Computed values

r2SCAN+rVV10 run on Heusler MnCo2Sb (space group Fm-3m, No. 225) finished: ⟨v_F⟩ = 8.421 10⁵ m/s, largest local magnetic moment (spin contribution) = 3.614 μ_B
DFT-PBE run on tetragonal InBi (space group P4/nmm, No. 129) finished: ⟨v_F⟩ = 6.512 10⁵ m/s
DFT-PBE run on rhombohedral Ga2NAs (space group R3m, No. 160) (remark: doubtful) finished: ⟨v_F⟩ = 4.114 10⁵ m/s
DFT-PBEsol run on AuCu3-type YIn3 (space group Pm-3m) (remark: doubtful) finished: ⟨v_F⟩ = 6.402 10⁵ m/s
PW91 run on hexagonal ordered Zr0.5Ti0.5N (space group P-6m2, No. 187) (remark: doubtful) finished: ⟨v_F⟩ = 4.208 10⁵ m/s
DFT-PBEsol run on CsCl-type TiOs (remark: doubtful) finished: ⟨v_F⟩ = 6.883 10⁵ m/s
DFT-PBEsol run on cubic TeS3 (space group Im-3m, No. 229) (remark: doubtful) finished: ⟨v_F⟩ = 11.39 10⁵ m/s
DFT-r2SCAN run on Heusler FeCo2Si finished: ⟨v_F⟩ = 8.438 10⁵ m/s, largest local magnetic moment (spin contribution) = 3.067 μ_B [lab value: ordered moment 2.6 μB (L2_1 full Heusler, for Fe, 300 K, XMCD at L2)]
DFT-r2SCAN run on cubic PtCu3 (space group Pm-3m, No. 221) (remark: doubtful) finished: ⟨v_F⟩ = 5.616 10⁵ m/s
DFT-PBEsol run on rocksalt GdSb finished: ⟨v_F⟩ = 5.929 10⁵ m/s, largest local magnetic moment (spin contribution) = 6.955 μ_B
WC run on tetragonal Zr2Au (space group I4/mmm, No. 139) finished: ⟨v_F⟩ = 4.202 10⁵ m/s
DFT (LDA) run on rhombohedral InAlNSb (space group R3m, No. 160) (remark: doubtful) finished: ⟨v_F⟩ = 4.008 10⁵ m/s
revPBE run on CeS (space group Fm-3m) finished: ⟨v_F⟩ = 1.310 10⁵ m/s
DFT-r2SCAN run on L11 NiCu (space group R-3m) finished: ⟨v_F⟩ = 3.982 10⁵ m/s
DFT (LDA) run on PdCd3 (space group Pm-3m) finished: ⟨v_F⟩ = 11.66 10⁵ m/s
DFT-PBE run on cubic Pt3Au (space group Pm-3m, No. 221) (remark: doubtful) finished: ⟨v_F⟩ = 3.480 10⁵ m/s
PW91 run on hexagonal HfN (space group P6_3/mmc, No. 194) (remark: doubtful) finished: ⟨v_F⟩ = 5.102 10⁵ m/s
DFT-r2SCAN run on hexagonal TiSi (space group P6_3/mmc, No. 194) finished: ⟨v_F⟩ = 3.976 10⁵ m/s
WC run on cubic Ni2ZnCu (space group Fm-3m, No. 225) finished: ⟨v_F⟩ = 5.995 10⁵ m/s
r2SCAN+SOC run on orthorhombic BaSi (space group Cmcm, No. 63) (remark: doubtful) finished: ⟨v_F⟩ = 2.993 10⁵ m/s
PBE+D3(BJ) run on orthorhombic MgPb (space group Pmma, No. 51) finished: ⟨v_F⟩ = 12.20 10⁵ m/s
PBE+D3(BJ) run on tetragonal AgCuAl2 (space group P4mm, No. 99) (remark: doubtful) finished: ⟨v_F⟩ = 7.724 10⁵ m/s
DFT-PBEsol run on EuO (space group Fm-3m) finished: ⟨v_F⟩ = 1.470 10⁵ m/s, largest local magnetic moment (spin contribution) = 6.516 μ_B [lab value: ordered moment 6.9 μB (rock salt, for Eu)]
PBE+D3(BJ)-ATM run on PtTe2 (space group P-3m1) (remark: doubtful) finished: ⟨v_F⟩ = 5.344 10⁵ m/s
DFT-PBEsol run on rhombohedral ordered Hf0.5Ti0.5Si (space group R-3m, No. 166) finished: ⟨v_F⟩ = 4.154 10⁵ m/s
DFT-PBEsol run on Ac (space group Fm-3m) (remark: doubtful) finished: ⟨v_F⟩ = 4.036 10⁵ m/s
PBE+SOC run on Cd (space group Fm-3m) (remark: doubtful) finished: ⟨v_F⟩ = 13.45 10⁵ m/s
DFT-PBE run on hexagonal ZrN (space group P6_3/mmc, No. 194) (remark: doubtful) finished: ⟨v_F⟩ = 4.706 10⁵ m/s
DFT-PBE run on hcp Tc (remark: doubtful) finished: ⟨v_F⟩ = 4.969 10⁵ m/s
DFT (LDA) run on cubic Pt3Cd (space group Pm-3m, No. 221) (remark: doubtful) finished: ⟨v_F⟩ = 3.904 10⁵ m/s
RPBE run on cubic Ag3Pd (space group Pm-3m, No. 221) finished: ⟨v_F⟩ = 9.353 10⁵ m/s
DFT-PBEsol run on hexagonal HfTi2 (space group P-6m2, No. 187) (remark: doubtful) finished: ⟨v_F⟩ = 2.413 10⁵ m/s